DFT results

## ZrTa$_{4}$Mo (#38)
PBEsol results
V/N: 17.8 Å^3/atom

## Sn$_{3}$GeO$_{8}$ (#47), +1% biaxial strain in the (010) plane
r²SCAN results
V/N: 11.7 Å^3/atom

## C$_{16}$Co$_{2}$F$_{24}$S$_{8}$ (#2)
r2SCAN+rVV10 results
V/N: 13.8 Å^3/atom

## Pb$_{2}$CuInO$_{3}$S (#129)
SG4 results
V/N: 16.0 Å^3/atom

## Nb$_{3}$MoAs$_{6}$ (#8)
r²SCAN results
V/N: 18.8 Å^3/atom

## La$_{3}$TiSb$_{5}$ (#193)
r²SCAN results
V/N: 28.1 Å^3/atom

## CaTe (calcium telluride) (#166)
HSE06+D3(BJ) results
V/N: 39.6 Å^3/atom
experiment: CaTe (Fm-3m): volume = 31.93 Å³/atom (diffraction)

## V3WCN2 (Imm2), +1.2% biaxial strain in the (010) plane
PET-OMAD-S (machine-learned potential) results
V/N: 10.0 Å^3/atom

## LaY3Ag4O4 (I4mm), +2% biaxial strain in the (100) plane
MACE-MPA-0 (machine-learned potential) results
V/N: 20.1 Å^3/atom

## InTe$_{2}$ (#63)
r2SCAN+D3(BJ) results
remark: doubtful: it relaxed to a cell whose proportions differ from the given one's by over 8%
V/N: 30.7 Å^3/atom

## GeSeTe (Immm), at 4.5 GPa
HSE06+D3(BJ) results
V/N: 25.8 Å^3/atom

## MoW$_{2}$Se$_{3}$Te$_{3}$ (#156), at 3 GPa
r2SCAN+rVV10 results
V/N: 21.9 Å^3/atom